Simulation summary

We ran rVV10 on CaMgBiI in R-3m and found that its electron effective mass m* is 0.36 m_e. We ran LDA on SrSn₂N₂ (strontium tin nitride) in R3̄m (remark: doubtful: it relaxed to a cell whose proportions differ from the given one's by over 8%) and found that its heat of formation is -0.6 eV per atom. When Zr₃S₃SeTe₂ in Cm (-3% biaxial strain parallel to (001)) is calculated with optPBE-vdW, the V/N is 26 Å^3/atom. We ran HSE06 on the Al-Mo compound AlMo₅ in Cmmm and found that its density of electronic states g(E) within roughly 0.2 eV on either side of the Fermi level is 0.415 states/eV per atom, its Hill shear modulus is 109.9 GPa, its Young's modulus E in the Hill approximation is 286.8 GPa, its polycrystalline Poisson's ratio ν (Hill average) is 0.305, its longitudinal wave velocity of the polycrystalline aggregate is 6.533 km s⁻¹ and its shear sound speed (polycrystalline) is 3.460 km s⁻¹. When Hg₅SSeTe₃ in R3m (-1% [0001] uniaxial strain) is calculated with HSE12, the calculated band-gap energy is 0.0 eV. We ran GFN1-xTB (tight binding) on 8H-SiC (+3% [11̄00] uniaxial strain) and found that its calculated band-gap energy is 2.1 eV. When unstrained SiC (8H, P63mc) is measured, the band gap is 2.86 eV (indirect, exciton gap). We ran HSE06 on ordered Mg₀.₅Hg₀.₅Te in Cm and found that its heat of formation is -0.7 eV per atom. We ran r2SCAN on RbGeP in R3m and found that its calculated band-gap energy is 0.9 eV. When Mo₂LaSi₂C in P4/mmm (+1.6% [110] uniaxial strain) is calculated with r2SCAN, the unit-cell edge length a is 4.256 Å, the c-axis lattice parameter is 5.467 Å, the mass per unit volume is 6.691 g/cm3, the avg. NN distance r_NN is 2.343 Å, the shortest La–X distance (X in the first shell) is 2.733 Å and the distance from La to its farthest first-shell neighbor is 2.733 Å. We ran r2SCAN on ZnCd₅Te₄Se₂ in Cm and found that its reciprocal of the direction-averaged inverse hole effective mass is 0.266 m_e. We ran DSH on CuBiHfS₄ (copper bismuth hafnium sulfide) in Imma and found that its calculated band-gap energy is 1.3 eV. We ran r2SCAN+D3(BJ) on ordered Hf₀.₅Ti₀.₅Te₂ in P2/m (under 6 GPa pressure) and found that its unit-cell edge length a is 6.247 Å, its lattice constant b is 3.730 Å, its c-axis lattice parameter is 6.489 Å, its mass per unit volume is 8.090 g/cm3, its avg. NN distance r_NN is 2.748 Å and its shortest Ti–X distance (X in the first shell) is 2.730 Å. When Hf0.5Ti0.5Te2 (P2/m) is measured, c = 6.578 Å (X-ray diffraction, on the paper's own axes). When stannite SnCoAg₂S₄ (+0.8% biaxial strain parallel to (100)) is calculated with HISS, the calculated band-gap energy is 2.2 eV. When Bi₃SbSe₂Te₄ in R3m is calculated with PET-OMat-S+D3(BJ) (machine-learned potential) (remark: without LO-TO splitting), the highest-frequency Γ mode without LO–TO splitting is 169 cm^-1. When GaIn₃As₂Sb₂ in Pmm2 is calculated with r2SCAN, the heat of formation is -0.3 eV per atom. We ran HISS on the Nb-Ni compound NbNi₈ in I4/mmm (remark: doubtful: the cell isn't fully relaxed) and found that its density of electronic states g(E) within roughly 0.2 eV on either side of the Fermi level is 0.330 states/eV per atom, its electron spin polarization in an energy window around E_F is 2.53 % and its maximum site-projected spin moment is 0.824 Bohr magnetons. When Gd₂AsN in P4/mmm is calculated with HSE06, the net magnetic moment μ is 3.5 μB/atom. When MgZn2Cl6 in C2/m is calculated with TASK (remark: doubtful), the reciprocal of the direction-averaged inverse hole effective mass is 1.637 m_e. We ran evGW0@r2SCAN on Sc₅C₃N in P6₃mc and found that its calculated smallest direct gap is 0.627 eV. When Ag₅H₃F₂ in C2/m is calculated with PET-MAD-S 1.6 (machine-learned potential), the heat of formation is -0.4 eV per atom. When Sn3SSeTe in P3m1 is calculated with LDA (remark: doubtful: it includes the strain energy of another functional's geometry), the heat of formation is -0.4 eV per atom. When Fe₂CoGe (iron cobalt germanide) in P4/mmm (-0.5% biaxial strain parallel to (100)) is calculated with HSE06, the density of electronic states g(E) within roughly 0.2 eV on either side of the Fermi level is 0.266 states/eV per atom, the electron spin polarization in an energy window around E_F is -13.20 %, the maximum site-projected spin moment is 3.213 Bohr magnetons, the energy relative to the unstrained structure is 0.347 meV atom⁻¹ and the mean in-plane stress σ_∥ (positive = tensile) is -0.964 GPa. We ran PBEsol on TiIrCu in Cmcm (at 2.5 GPa) and found that its distance from Cu to its farthest first-shell neighbor is 3.200 Å and its volume change is -1.200 %. When Cu2CoSnS4 in I-42m is calculated with PBEsol (remark: not the ground state), the heat of formation is -0.3 eV per atom.